First-principles data

Task: estimate the PET-MAD-S 1.6 (machine-learned potential) result for orthorhombic In<sub>5</sub>Ga<sub>3</sub>N<sub>8</sub> in Cmm2, orthorhombic (remark: without LO-TO splitting).
Answer: highest zone-center phonon frequency 646 cm-1

Task: estimate the CHGNet 0.3.0 (machine-learned potential) result for a nanosheet of Al<sub>2</sub>SeS (lattice fixed to that of Ga<sub>2</sub>SeS) (remark: without LO-TO splitting).
Answer: highest zone-center phonon frequency 445 cm-1

Task: estimate the PBEsol result for chalcopyrite zinc silicon arsenide in I-42d, tetragonal (remark: without LO-TO splitting).
Answer: highest zone-center phonon frequency 390 cm-1

Task: estimate the GFN1-xTB (tight binding) result for rock-salt indium arsenide in Fm-3m, cubic (remark: without LO-TO splitting).
Answer: highest zone-center phonon frequency 208 cm-1
Experiment gives InAs (zinc blende, F-43m) a highest zone-centre phonon of 217.3 cm⁻¹ (300 K, Raman).

Task: estimate the PBE result for orthorhombic Ti<sub>2</sub>N<sub>2</sub>O in Cmc2<sub>1</sub>, orthorhombic (remark: without LO-TO splitting).
Answer: highest zone-center phonon frequency 848 cm-1

Q: What does GFN1-xTB (tight binding) give for a nanosheet of molybdenum diselenide (-1% equibiaxial in-plane strain) (remark: without LO-TO splitting)?
A: The highest zone-center phonon frequency is 306 cm-1.

Task: estimate the PET-OMat-S (machine-learned potential) result for orthorhombic PtInPb in Imma, orthorhombic (remark: without LO-TO splitting).
Answer: highest zone-center phonon frequency 168 cm-1

Q: What does PBE give for orthorhombic InAl<sub>2</sub>PAs<sub>2</sub> in Imm2, orthorhombic ((010) biaxial strain, ε = +2.4%) (remark: without LO-TO splitting)?
A: The highest zone-center phonon frequency is 403 cm-1.

Q: What does PET-OMat-S (machine-learned potential) give for hexagonal titanium aluminide in P-6m2, hexagonal (+2% (0001) biaxial strain, out-of-plane dimension fixed) (remark: without LO-TO splitting)?
A: The highest zone-center phonon frequency is 339 cm-1.

Q: What does PBE give for lonsdaleite-type tin (remark: without LO-TO splitting)?
A: The highest zone-center phonon frequency is 180 cm-1.
In experiments on Sn (beta-Sn, body-centred tetragonal, I41/amd), the highest zone-centre phonon is 125.1 cm⁻¹ (300 K, Raman scattering).

Task: estimate the MACE-MPA-0 (machine-learned potential) result for tetragonal BeTeO<sub>4</sub> in I-4, tetragonal (remark: without LO-TO splitting).
Answer: highest zone-center phonon frequency 789 cm-1

Q: What does GFN1-xTB (tight binding) give for zinc-blende gallium arsenide ((110) biaxial strain, ε = +0.75%) (remark: without LO-TO splitting)?
A: The highest zone-center phonon frequency is 211 cm-1.
When unstrained GaAs (F-43m) is measured, the highest zone-centre phonon is 267.5 cm⁻¹ (zone-centre TO phonon).